DFT results

AgBaSi in P6₃/mmc by GGA-PBEsol (remark: without LO-TO splitting) => highest optical phonon frequency at Γ 261 1/cm
Sr3Bi2Se6 in R-3m, -0.5% uniaxial strain along [1-100] by rVV10 (remark: without LO-TO splitting) => highest optical phonon frequency at Γ 191 1/cm
InIrNbLi in F-43m by PET-OMat-S (machine-learned potential) (remark: without LO-TO splitting) => highest optical phonon frequency at Γ 388 1/cm
AlAg₂F₅ in Immm by GGA-PBEsol (remark: without LO-TO splitting) => highest optical phonon frequency at Γ 578 1/cm
4H-Ag in P63/mmc, +2% biaxial strain in the (0001) plane by optB88-vdW (remark: without LO-TO splitting) => highest optical phonon frequency at Γ 181 1/cm
γ-trisilicon tetranitride, +1.8% [001]/[110] shear strain by GGA-PBEsol (remark: without LO-TO splitting) => highest optical phonon frequency at Γ 955 1/cm; vs lab value: unstrained Si3N4 (beta, P63/m): highest zone-centre phonon 1045 cm⁻¹ (ceramic, 300 K, micro-Raman)
MoTa₂B₄ in Immm by SevenNet-l3i5 (machine-learned potential) (remark: without LO-TO splitting) => highest optical phonon frequency at Γ 714 1/cm
Mo3S5Te in P31m, on the lattice of Hf3S5Te by r2SCAN+rVV10 (remark: doubtful: a control may not isolate what it is meant to, or may not be quite as described; without LO-TO splitting) => highest optical phonon frequency at Γ 400 1/cm
CdI2-type silicon(IV) sulfide, +1% strain along the [11-20] axis, no transverse cell relaxation by PBEsol+D3(BJ) (remark: without LO-TO splitting) => highest optical phonon frequency at Γ 580 1/cm; vs lab value: unstrained SiS2 (bulk chain structure of edge-sharing tetrahedra, Ibam): highest zone-centre phonon 630 cm⁻¹ (Raman)
In₂CuTi₂Zr in I4/mmm by GGA-PBEsol (remark: without LO-TO splitting) => highest optical phonon frequency at Γ 254 1/cm
PdV in Pmma, under uniaxial strain of +0.75% in the [100] direction by HSE (remark: without LO-TO splitting) => highest optical phonon frequency at Γ 231 1/cm
WOCl₄ (tungsten tetrachloride oxide) in I4, (001) in-plane biaxial strain of -1% by r2SCAN+rVV10 (remark: without LO-TO splitting) => highest optical phonon frequency at Γ 825 1/cm
MoV₅ in P-3m1 by optB88-vdW (remark: without LO-TO splitting) => highest optical phonon frequency at Γ 272 1/cm
La2PdCuGe2 in P-6m2 by GGA-PBEsol (remark: without LO-TO splitting) => highest optical phonon frequency at Γ 233 1/cm
AgNi₂Ru in R-3m, lattice parameters set to CoNi₂Ag values by GGA-PBEsol (remark: without LO-TO splitting) => highest optical phonon frequency at Γ 295 1/cm
rock-salt cadmium(II) selenide, (110) in-plane biaxial strain of +2.4% by r²SCAN (remark: without LO-TO splitting) => highest optical phonon frequency at Γ 91 1/cm; vs lab value: unstrained CdSe (P63mc): zone-centre TO phonon 5.13 THz
Ag₃SO₄F in P-43m by PBEsol+D3(BJ) (remark: without LO-TO splitting) => highest optical phonon frequency at Γ 1010 1/cm
GaAlNP in R3m, +1% biaxial strain in the (0001) plane by GGA-PBEsol (remark: without LO-TO splitting) => highest optical phonon frequency at Γ 665 1/cm
wurtz-stannite CdCu₂SiSe₄, +3% strain along the [010] axis, no transverse cell relaxation by r²SCAN (remark: without LO-TO splitting) => highest optical phonon frequency at Γ 399 1/cm
Ta₄BN in I-4m2 by GGA-PBEsol (remark: without LO-TO splitting) => highest optical phonon frequency at Γ 735 1/cm
OsInOCl4 in C2/m by LDA (remark: without LO-TO splitting) => highest optical phonon frequency at Γ 907 1/cm
Cu2Al3 in P-3m1, +2.4% shear strain between [11-20] and [0001] by GGA-PBEsol (remark: without LO-TO splitting) => highest optical phonon frequency at Γ 356 1/cm
W₅AlTa₄ in P4/mmm by PET-OMAD-S (machine-learned potential) (remark: without LO-TO splitting) => highest optical phonon frequency at Γ 340 1/cm
Zn₂Ni₂NbTi in P-3m1, under uniaxial strain of -2% in the [1-100] direction by PET-OMat-S (machine-learned potential) (remark: without LO-TO splitting) => highest optical phonon frequency at Γ 312 1/cm